Computed values

| crystal | space group | system | functional | result | experiment |
|---|---|---|---|---|---|
| NaLi7Se4 | P-43m | - | GGA-PBEsol | mean κ_lat (T = 300 K) 4.761 W/m·K; Tr(κ_L)/3 at 300 K with zero isotopic mass variance 4.879 W/m·K; orientationally averaged electronic relative permittivity ε_r,∞ 4.350; orientationally averaged refractive index in the long-wavelength limit 2.086; linear birefringence (e-ray index minus o-ray index) 0.000 | - |
| InAl2P2As | I-4m2 | +3% (001) biaxial strain | PET-OMAD-S (machine-learned potential) | mean κ_lat (T = 300 K) 23.36 W/m·K; lattice thermal conductivity perpendicular to the c axis at 300 K 27.86 W/m·K; Tr(κ_L)/3 at 300 K with zero isotopic mass variance 23.40 W/m·K | - |
| B3P2Sb | Imm2 | - | PET-OMat-S (machine-learned potential) | mean κ_lat (T = 300 K) 128.3 W/m·K; Tr(κ_L)/3 at 300 K with zero isotopic mass variance 142.1 W/m·K | - |
| ZB InP | - | - | PET-OMat-S+D3(BJ) (machine-learned potential) | mean κ_lat (T = 300 K) 66.26 W/m·K; Tr(κ_L)/3 at 300 K with zero isotopic mass variance 66.93 W/m·K | thermal conductivity = 67 W/(m K) (298 K) |
| rhombohedral LaAlO3 | R-3c | P = 3 GPa | PET-OMAD-S (machine-learned potential) | mean κ_lat (T = 300 K) 6.672 W/m·K; lattice thermal conductivity perpendicular to the c axis at 300 K 6.391 W/m·K; κ_L along the c axis at 300 K 7.233 W/m·K; Tr(κ_L)/3 at 300 K with zero isotopic mass variance 6.677 W/m·K | LaAlO3 (R-3c) at ambient pressure: thermal conductivity = 11.5 W/(m K) (295 K, dc heated bar), thermal conductivity = 9 W/(m K) (295 K) |
| 2H-SiC | - | - | PET-MAD-S 1.6 (machine-learned potential) | mean κ_lat (T = 300 K) 465.1 W/m·K; lattice thermal conductivity perpendicular to the c axis at 300 K 488.3 W/m·K; κ_L along the c axis at 300 K 418.9 W/m·K; Tr(κ_L)/3 at 300 K with zero isotopic mass variance 511.1 W/m·K | SiC (4H, P63mc): thermal conductivity = 345 W/(m K) (single crystal, along c, 300 K, semi-insulating); SiC (hexagonal α, P63mc): thermal conductivity = 490 W/(m K) (single crystal, in the basal plane, 298 K); SiC (α, P63mc): thermal conductivity = 490 W/(m K) (300 K) |
| CdZn2S3 | I-4m2 | - | PET-OMat-S (machine-learned potential) | mean κ_lat (T = 300 K) 12.77 W/m·K; lattice thermal conductivity perpendicular to the c axis at 300 K 13.72 W/m·K; Tr(κ_L)/3 at 300 K with zero isotopic mass variance 13.54 W/m·K | - |
| ScAlN2 | P-4m2 | +1.5% (100) biaxial strain | PET-OMat-S (machine-learned potential) | mean κ_lat (T = 300 K) 80.92 W/m·K; lattice thermal conductivity perpendicular to the c axis at 300 K 90.49 W/m·K; κ_L along the c axis at 300 K 61.79 W/m·K; Tr(κ_L)/3 at 300 K with zero isotopic mass variance 80.98 W/m·K | - |